## La2BiO2 (space group I4/mmm), -1.6% biaxial strain in the (001) plane
PBEsol results
calculated band gap E_g: 0.00 eV

## theta-Al2O3, at 6 GPa
HSE06+BSE results
real part of the complex refractive index at 589 nm with excitonic effects: 1.786
measured: Al2O3 (phase not stated) at ambient pressure: refractive index = 1.76 (at 500 nm, bulk)

## ThOsH6 (space group R-3m), +3% biaxial strain in the (10-10) plane
MACE-MPA-0+D3(BJ) (machine-learned potential) results
strain-induced change in total energy: 10.51 meV atom⁻¹
mean in-plane stress (negative in compression): 6.193 GPa

## Ca2La4CoNi3 (space group Cm)
r2SCAN results
formation energy: -0.13 eV/atom

## BeTe (space group P4_2/mnm)
HSE06 results
calculated band gap E_g: 2.63 eV
measured: BeTe (F-43m): band gap = 2.8 eV (indirect)

## SiGe (space group Imm2), -2.4% biaxial strain in the (001) plane, other dimensions held
GFN1-xTB (tight binding) results
lowest zone-centre optic mode frequency (negative when imaginary): 70.24 cm^-1

## Sr2PtO4 (space group Cmmm)
GW (G₀W₀@HSE06) results
calculated band gap E_g: 3.41 eV

## WPt5 (space group P-62m), +2% uniaxial strain along [1-100]
r2SCAN results
cell length a: 4.878 Å
unit cell dimension c: 4.532 Å
D_calc: 20.90 g/cm^3
average distance from each atom to its closest neighbor: 2.747 Å
d_min(W–first shell): 2.764 Å
first-shell W bond distance (max.): 2.842 Å

## CdLuNO (space group Pmma)
PBEsol results
remark: doubtful: two programs disagree under PBEsol
mean electronic dielectric constant ε_∞: 6.321
mean long-wavelength refractive index: 2.514

## chalcopyrite CuBSe2 (space group I-42d), -1.5% uniaxial strain along [110]
r2SCAN results
cell length a: 5.246 Å
unit cell dimension c: 9.752 Å
D_calc: 5.750 g/cm^3
average distance from each atom to its closest neighbor: 2.153 Å
d_min(Cu–first shell): 2.362 Å
first-shell Cu bond distance (max.): 2.375 Å

## anti-ThCr2Si2-type Gd2BiO2, +1% biaxial strain in the (001) plane
BLYP+U results
DOS near E_F (about ±0.2 eV): 0.135 states/eV per atom
spin polarisation near the Fermi level: -0.87 %
highest spin magnetic moment among all atomic sites: 6.848 Bohr magnetons

## NaAg3ZrSe4 (space group P-43m), -1% biaxial strain in the (111) plane
M08-HX results
calculated smallest direct gap: 4.953 eV

## Li2CdSiSe2STe (space group Cm), +1.6% biaxial strain in the (001) plane
SevenNet-l3i5 (machine-learned potential) results
volume per atom: 25.5 Å3/atom

## Y3PdCd2 (space group P4/mmm)
HSE06 results
remark: without LO-TO splitting
highest Γ-point phonon frequency: 169 cm^-1

## MnSi2 (space group P4/mmm)
PBEsol results
net spin moment: 0.12 Bohr magnetons per atom

## V3MoSi2Ge2 (space group Pmm2), on the lattice of Ti3MoSi2Ge2
SCAN+rVV10 results
DOS near E_F (about ±0.2 eV): 0.836 states/eV per atom

## YGaAl2N4 (space group Pmm2)
HSE06 results
lowest zone-centre optic mode frequency (negative when imaginary): 131.3 cm^-1

## SrPb4Se2S3 (space group Immm)
HSE06 results
remark: doubtful
electron effective mass m*: 0.42 m_0

## Ta2NbCN2 (space group Pm)
LDA results
remark: doubtful: it includes the strain energy of another functional's geometry
formation energy: -1.13 eV/atom

## AlB2N3 (space group Imm2)
PBEsol results
polycrystalline transverse sound velocity: 7.912 km s⁻¹
Debye temperature Θ_D from the average sound velocity: 1345 K

## Li4AuNI2 (space group Immm)
PET-MAD-S 1.6 (machine-learned potential) results
volume per atom: 21.4 Å3/atom

## La2Cu2Al5Ga (space group Amm2)
PBEsol results
calculated band gap E_g: 0.00 eV

## Ba4H4At3I (space group I4mm)
PBEsol results
remark: without LO-TO splitting
highest Γ-point phonon frequency: 812 cm^-1

## As2Al2N3P (space group Pmm2)
r2SCAN results
remark: doubtful
formation energy: -0.06 eV/atom

## AuGa2 (space group Ibam)
MACE-MPA-0 (machine-learned potential) results
volume per atom: 18.8 Å3/atom
measured: AuGa2 (Fm-3m): volume = 18.57 Å³/atom (diffraction)

## TaWS3Se (space group P3m1)
HSE06+D3(BJ) results
formation energy: -1.02 eV/atom

## CdPbBr6 (space group R-3)
r2SCAN results
volume per atom: 31.4 Å3/atom

## Hf2RuZn (space group Fm-3m)
PBEsol results
single-crystal elastic constant C44: 56.81 GPa
Hill-averaged Poisson ratio: 0.364
longitudinal sound speed in the polycrystalline material: 4.249 km s⁻¹
polycrystalline transverse sound velocity: 1.962 km s⁻¹
Debye temperature Θ_D from the average sound velocity: 255.6 K

## Cd4ZnSeTe4 (space group I-4m2)
HISS results
calculated smallest direct gap: 1.847 eV

## SrRu2Ge2 (space group I4/mmm)
r2SCAN results
DOS near E_F (about ±0.2 eV): 0.397 states/eV per atom
Drude plasma energy ħω_p averaged over directions: 2.826 eV
in-plane Drude plasma frequency: 2.887 eV
free-carrier plasma energy in the c direction: 2.699 eV
direction-averaged ρλ: 26.95 10⁻¹⁶ Ω m²
ρλ figure of merit for basal-plane transport: 26.29 10⁻¹⁶ Ω m²

## BeCd3SeTe3 (space group Cm)
PET-OMAD-S (machine-learned potential) results
G_H: 14.47 GPa
polycrystalline Young's modulus (Hill): 39.22 GPa
Hill-averaged Poisson ratio: 0.355
longitudinal sound speed in the polycrystalline material: 3.357 km s⁻¹
polycrystalline transverse sound velocity: 1.591 km s⁻¹
Debye temperature Θ_D from the average sound velocity: 172.8 K

## Zn4S3Te (space group R3m)
PET-OMAD-S (machine-learned potential) results
formation energy: -0.67 eV/atom